Simulation summary

| Crystal | Symmetry | Case | Theory | Remark | Result | experiment |
|---|---|---|---|---|---|---|
| tetragonal Cu2MnPt | No. 123 | - | PET-OMat-S (machine-learned potential) | - | enthalpy of formation -0.19 eV/atom | - |
| orthorhombic AgMgSc2 | No. 63 | - | r²SCAN | - | density ρ 4.317 g/cm3; average nearest-neighbor distance 2.940 Å; lattice constant a 6.968 Å; unit-cell parameter b 10.04 Å; lattice parameter c 4.882 Å; avg. NN distance at the Mg site (14 neighbors) 3.218 Å | - |
| tetragonal AgFe8 | No. 139 | -3.6% (001) biaxial strain, out-of-plane dimension fixed | GGA-PBEsol | doubtful | elastic strain energy 38.16 meV atom⁻¹ | - |
| monoclinic Cd2PbSSe2 | No. 8 | lattice fixed to that of HgCd2SSe2 | HSE | - | calculated electronic band gap 2.03 eV | - |
| rhombohedral Lu6O12Ta | No. 148 | lattice fixed to that of Y6TaO12 | GGA-PBEsol | doubtful: the average over energy may be far from the value at the Fermi level itself, and can even change the other way | electronic density of states near the Fermi level (within about 0.4 eV) 0.566 states/eV per atom | - |
| orthorhombic Pd3Ti | No. 59 | - | revTPSS | doubtful: it includes the strain energy of another functional's geometry | enthalpy of formation -0.63 eV/atom | Pd3Ti (P63/mmc): formation enthalpy = -260 kJ/mol |
| monoclinic Al8CoNi4Ti | No. 10 | - | MACE-MPA-0 (machine-learned potential) | - | average volume per atom 13.9 Å³ per atom | - |
| monoclinic GePtS3Se | No. 6 | - | vdW-DF-cx | - | calculated Eg (direct) 0.693 eV | - |
| monoclinic As3BiSe6 | No. 11 | +1.5% (001) biaxial strain | evGW0@r²SCAN | - | calculated Eg (direct) 1.143 eV | - |
| tetragonal Au4W | No. 87 | - | GGA-PBEsol | - | compression modulus 207 GPa | - |
| tetragonal BaFeLaMg2 | No. 123 | - | N12-SX | - | calculated electronic band gap 0.00 eV | - |
| K2NiF4-type Ca2O4Si | - | - | HSE | - | calculated electronic band gap 6.15 eV | - |
| Mg7Zn | P-6m2 | -0.5% uniaxial strain along [1-100] | r²SCAN | doubtful | electronic density of states near the Fermi level (within about 0.2 eV) 0.285 states/eV per atom | - |
| hexagonal BCdMg2N3 | No. 194 | - | r²SCAN | - | lowest q = 0 optical phonon frequency ν_opt (minus sign if imaginary) 38.00 1/cm | - |
| orthorhombic Ba3PSb | No. 59 | - | r²SCAN | - | strong-absorption onset (α = 10 μm⁻¹) 1.807 eV; 589 nm reflectivity 38.61 %; n(589 nm) 3.754; optical constant k at λ = 589 nm 1.363; n(193 nm) 1.144; optical constant k at λ = 193 nm 1.748 | - |
| Hf3VN | Pm-3m | - | r²SCAN | - | average volume per atom 16.8 Å³ per atom | - |
| rhombohedral Al2N8Sc3Y3 | No. 160 | - | HISS+SOC | - | calculated Eg (direct) 2.424 eV | - |
| tetragonal CoNi2Ru5 | No. 139 | - | PBEsol+DMFT | - | maximum PM-phase persistent d-shell moment 0.974 Bohr magnetons; largest instantaneous d-shell magnetic moment 1.699 Bohr magnetons; QP mass enhancement 1.837 | - |
| La4IrO7 | C2/m | -4.5% uniaxial strain along [010] | vdW-DF-C09 | - | electronic density of states near the Fermi level (within about 0.4 eV) 0.118 states/eV per atom | - |
| Au3Cu | Pm-3m | +1% biaxial strain in the (110) plane | r²SCAN | - | elastic strain energy 1.152 meV atom⁻¹; mean biaxial stress (tension positive) 1.478 GPa | - |
| C18H14N2S4 | P21/c | +1% biaxial strain in the (100) plane, other dimensions held | rVV10 | doubtful | electron effective mass 3.02 m₀ | - |
| tetragonal Cu8Ru | No. 139 | - | MACE-MPA-0 (machine-learned potential) | - | lowest q = 0 optical phonon frequency ν_opt (minus sign if imaginary) 122.5 1/cm | - |
| orthorhombic FeIr3V2 | No. 65 | - | TM | doubtful | total magnetic moment per atom 0.11 μ_B/atom | - |
| rhombohedral B2HfO6Pb | No. 148 | - | r²SCAN | - | electron effective mass 0.70 m₀ | - |
| rhombohedral Ga2N7Sc3Y2 | No. 160 | - | r²SCAN | - | average volume per atom 11.8 Å³ per atom | - |
| monoclinic InKPo | No. 11 | - | HSE | doubtful: the k-points may have missed a band edge, or a crossing of bands | calculated Eg (direct) 0.281 eV | - |
| cubic FeSi | No. 216 | - | WC | doubtful: it includes the strain energy of another functional's geometry | energy relative to the P213 phase 1349 meV atom⁻¹ | - |
| rhombohedral Cs4CuRbSb2 | No. 166 | - | HSE | - | average volume per atom 44.8 Å³ per atom | - |
| trigonal NiRu2Si2 | No. 156 | - | OFR2 | doubtful: it includes the strain energy of another functional's geometry | enthalpy of formation 0.03 eV/atom | - |
| ClFPb | - | sheet | GLLB-SC | - | hole effective mass (harmonic mean over directions) 1.009 m₀ | - |
| tetragonal Cd5LaY4 | No. 123 | lattice fixed to that of LaY4In5 | r²SCAN | - | electronic density of states near the Fermi level (within about 0.2 eV) 0.942 states/eV per atom | - |
| monoclinic As4Ga2In3Sb | No. 8 | - | mBJ | - | calculated electronic band gap 0.34 eV | - |